{"formula": "LiNbO3-type ZnSnO3", "sg": "R3c", "xc": "HSE06", "HSE06 bulk modulus [GPa]": 196, "G_HSE06 [GPa]": 86, "HSE06 Young's modulus [GPa]": 225}
{"formula": "CaBi4O8", "sg": "P-1, No. 2", "xc": "HSE06", "HSE06 bulk modulus [GPa]": 78, "G_HSE06 [GPa]": 24, "HSE06 Young's modulus [GPa]": 66}
{"formula": "HfSiO4", "sg": "I41/amd", "xc": "HSE06", "HSE06 bulk modulus [GPa]": 235, "G_HSE06 [GPa]": 114, "HSE06 Young's modulus [GPa]": 294, "lab value": "Young's modulus = 297 GPa (powder, nanoindentation)"}
{"formula": "SrIn2O4", "sg": "Pnma", "xc": "HSE06", "HSE06 bulk modulus [GPa]": 146, "G_HSE06 [GPa]": 71, "HSE06 Young's modulus [GPa]": 184}
{"formula": "monoclinic V2O3", "xc": "HSE06", "HSE06 bulk modulus [GPa]": 226, "G_HSE06 [GPa]": 97, "HSE06 Young's modulus [GPa]": 255, "lab value": "V2O3 (α-Al2O3 type (trigonal), R-3c): bulk modulus = 170.4 GPa (single crystal, 298 K, adiabatic, Hill average, ultrasonic pulse), shear modulus = 80.18 GPa (single crystal, 273 K, Hill average, ultrasonic pulse)"}
{"formula": "Cu2HgSnTe3Se", "sg": "Cm, No. 8", "xc": "HSE06", "HSE06 bulk modulus [GPa]": 48, "G_HSE06 [GPa]": 22, "HSE06 Young's modulus [GPa]": 56}
{"formula": "Mg3WO6", "sg": "R-3, No. 148", "xc": "HSE06", "HSE06 bulk modulus [GPa]": 145, "G_HSE06 [GPa]": 71, "HSE06 Young's modulus [GPa]": 183}
{"formula": "Na3W2N5", "sg": "I4_1, No. 80", "xc": "HSE06", "HSE06 bulk modulus [GPa]": 42, "G_HSE06 [GPa]": 14, "HSE06 Young's modulus [GPa]": 38}
{"formula": "Sb4AsTe7", "sg": "P-3m1, No. 164", "xc": "HSE06+D3", "HSE06 bulk modulus [GPa]": 52, "G_HSE06 [GPa]": 19, "HSE06 Young's modulus [GPa]": 50}
{"formula": "ZrTi2N4", "sg": "Cmcm", "xc": "HSE06", "HSE06 bulk modulus [GPa]": 267, "G_HSE06 [GPa]": 176, "HSE06 Young's modulus [GPa]": 432}
{"formula": "CuBS2", "sg": "I-42d", "xc": "HSE06", "HSE06 bulk modulus [GPa]": 118, "G_HSE06 [GPa]": 66, "HSE06 Young's modulus [GPa]": 166}
{"formula": "dolomite-type BaTi(BO3)2", "sg": "R-3, No. 148", "xc": "HSE06", "HSE06 bulk modulus [GPa]": 105, "G_HSE06 [GPa]": 47, "HSE06 Young's modulus [GPa]": 122}
{"formula": "Zn2SnGeN4", "sg": "Pmn2_1, No. 31", "xc": "HSE06", "HSE06 bulk modulus [GPa]": 169, "G_HSE06 [GPa]": 88, "HSE06 Young's modulus [GPa]": 224}